Computed values

Formula, Symmetry, System, Theory, Remark, Result, measured
In2Al2P3Sb, R3m, -, HSE06, -, computed band gap 0.30 eV, -
HfTiRuCo, P4mm, -, RPA@r²SCAN, -, formation energy from the elements -0.51 eV/atom, -
monoclinic Cr3Mg4Al4, "Cm, #8", on the lattice of Cr3Al4In4, PBEsol, -, net magnetization 0.82 μ_B/atom, -
orthorhombic CuAlSe2, "Pmm2, #25", -, r2SCAN, -, atomic volume 21.6 A^3/atom, CuAlSe2 (I-42d): volume = 21.54 Å³/atom (diffraction)
trigonal In2AlPAs2, "P-3m1, #164", -, r2SCAN, -, density of states within about 0.2 eV of the Fermi energy 0.449 states/eV per atom, -
tetragonal Ba2Cd2Sb2O, "I4/mmm, #139", -, SevenNet-l3i5 (machine-learned potential), -, Hill-averaged shear modulus GH 7.23 GPa; E_VRH 20.35 GPa; C11 41.96 GPa; C12 39.30 GPa; C13 28.15 GPa; C33 51.65 GPa, -
C15 HfMo2, -, -, HSE06, without LO-TO splitting, top zone-centre optical mode 334 1/cm, -
hexagonal TaCu2Al, "P63/mmc, #194", -, PET-OMat-S (machine-learned potential), -, formation energy from the elements -0.03 eV/atom, -
TiNbSn2As2, P4mm, "+4.5% biaxial strain in the (001) plane, other dimensions held", LAK, -, density of states within about 0.2 eV of the Fermi energy 0.374 states/eV per atom, -
HfTi5Sn4, P4/m, +1.5% biaxial strain in the (001) plane, LDA, -, computed band gap 0.00 eV, -
tetragonal Pt2Cu3Al5, "P4/mmm, #123", +2.4% uniaxial strain along [110], PBEsol, -, atomic volume 13.7 A^3/atom, -
orthorhombic In2Y2B3N7, "Imm2, #44", -, HSE06, -, computed band gap 1.03 eV, -